Crystal, Space group, Method, Volume [Å³/atom], measured
orthorhombic MoO3, Cmcm, LDA, 12, MoO3 (Pnma): volume 12.69 Å³/atom (diffraction)
tetragonal Nb2O6PbSr, P4/mmm, r²SCAN, 13, -
monoclinic AlAs5In6P2, Cm, GGA-PBE, 28, -
BC8 Sn, -, GFN1-xTB (tight binding), 30, Sn (I41/amd): volume 27.05 Å³/atom (diffraction)